Compound	Symmetry	Case	measured	Method	Remark	Result
Li3N	P6/mmm	-	a = 3.648, c = 3.875 Å (α)	vdW-DF-cx	-	unit-cell edge length a 3.645 Å; length of lattice vector c 3.882 Å
ottemannite tin sesquisulfide	-	-	formation enthalpy -63 kcal/mol (298 K)	PET-MAD (a learned potential that was trained on r²SCAN), at its own relaxed structure and not DFT's	-	formation energy -0.48 eV per atom
NaBa4Sb3O12	Im-3m	-	a = 8.278 Å (298 K, diffraction)	r²SCAN+D4	-	unit-cell edge length a 8.278 Å
zinc-blende CdTe	F-43m	on the r2SCAN+rVV10 structure	band gap 1.5 eV (sphalerite, at Γ)	PBE0	-	calculated E_g (direct) 2.17 eV
VMoO5 (vanadyl molybdate)	P4/n	-	ordered moment 0.41 μB (for V, 2 K, neutron powder diffraction)	optB88-vdW	-	spin moment per V atom 0.51 μ_B
platinum boride (Pt2B)	P6_3/mmc	-	-	MS2	-	formation energy -0.10 eV per atom
EuIn2As2	P63/mmc	-	-	RPBE	-	formation energy -0.59 eV per atom
tetragonal cesium superoxide	I4/mmm	-	-	r²SCAN0	in its own antiferromagnetic order	net magnetization 0.00 μB/atom
Hg3Se2Br2	C2/m	-	-	r²SCAN+D3	-	formation energy -0.45 eV per atom
C16 Zr2Ni	I4/mcm	-	C11 154.77 GPa (single crystal, 293 K), C12 128.2 GPa (single crystal, 293 K), C13 85.7 GPa (single crystal, 293 K); Zr2Ni (I4/mcm): Young's modulus 76.82 GPa (polycrystal, film, nanoindentation)	DFT-PBE	-	isotropic modulus of rigidity 19.7 GPa; isotropic modulus of elasticity E 56.1 GPa; Poisson's ratio of a randomly oriented polycrystal 0.422; elastic tensor component C11 160 GPa; elastic tensor component C12 125 GPa; elastic tensor component C13 88.2 GPa
NaCl-type barium oxide	-	-	band gap 4.0 eV (rocksalt)	MS2	-	calculated bandgap 2.15 eV
lawrencite (FeCl2)	R-3m	-	ordered moment 4.4 μB (hexagonal, for Fe, neutron diffraction)	HSE06+D3	D3 may have made this false	spin moment per Fe atom 3.60 μ_B